Experiment gives RbCl (Fm-3m) a formation enthalpy of -430.5 kJ/mol, or -2.231 eV/atom (298 K). With LAK, we obtain for rock-salt RbCl (remark: doubtful: it includes the strain energy of another functional's geometry) a formation energy from the elements of -2.30 eV atom⁻¹. Calculations on a sheet of WMoS3Te (space group Pmn21) (1 layer) with PBE+D3(BJ) yield a formation energy from the elements of -0.64 eV atom⁻¹. Calculations on a sheet of GeSb2STe3 (space group R3m) (1 layer) with AM05 (remark: doubtful: it includes the strain energy of another functional's geometry) yield a formation energy from the elements of -0.14 eV atom⁻¹. Calculations on InAlO3 (space group R3c) with r2SCAN meta-GGA (remark: doubtful: it includes the strain energy of another functional's geometry) yield a formation energy from the elements of -2.56 eV atom⁻¹. Calculations on Ir2P (space group Fm-3m) with r2SCAN meta-GGA (remark: doubtful: it includes the strain energy of another functional's geometry) yield a formation energy from the elements of -0.46 eV atom⁻¹. Calculations on BaCdSbF (space group P4/nmm) with PET-MAD-S 1.6 (machine-learned potential) yield a formation energy from the elements of -2.04 eV atom⁻¹. With r2SCAN meta-GGA, we obtain for Bi3Pt4La4Sb (space group P-43m) a formation energy from the elements of -1.20 eV atom⁻¹. Calculations on BiSbSeTe2 (space group P21/m) with MACE-MPA-0+D3(BJ) (machine-learned potential) yield a formation energy from the elements of -0.25 eV atom⁻¹. Calculations on an ultrathin sheet of ZrHfSeS2O3 with DFT-LDA yield a formation energy from the elements of -1.98 eV atom⁻¹. Calculations on MoTaC2 (space group P-6m2) with PET-OMAD-S (machine-learned potential) yield a formation energy from the elements of -0.28 eV atom⁻¹. Calculations on ordered Sn0.5Ge0.5Bi2Te4 (space group C2/m) with r2SCAN+rVV10 (remark: doubtful: it includes the strain energy of another functional's geometry) yield a formation energy from the elements of -0.21 eV atom⁻¹. Calculations on ordered Zr0.25Ti0.75O2 (space group I-42m) with SevenNet-0 (machine-learned potential) yield a formation energy from the elements of -3.07 eV atom⁻¹. With PBEsol+D3(BJ), we obtain for La8O4SeS7 (space group P1) (remark: doubtful: it includes the strain energy of another functional's geometry) a formation energy from the elements of -2.81 eV atom⁻¹. When Zn17Y2 (R-3m) is measured, the formation enthalpy is -533 kJ/mol (298 K, Zn vapour pressure). With DFT-LDA, we obtain for Zn17Y2 (space group R-3m) (remark: doubtful: it includes the strain energy of another functional's geometry) a formation energy from the elements of -0.26 eV atom⁻¹. In the lab, HfO2 (phase not stated) shows a formation enthalpy of -1113 kJ/mol (298 K). With GGA-PBEsol, we obtain for HfO2 (space group Pbca) a formation energy from the elements of -3.66 eV atom⁻¹. Calculations on PbSnSi3Ge5 (space group Cm) with GGA-PBEsol yield a formation energy from the elements of 0.11 eV atom⁻¹.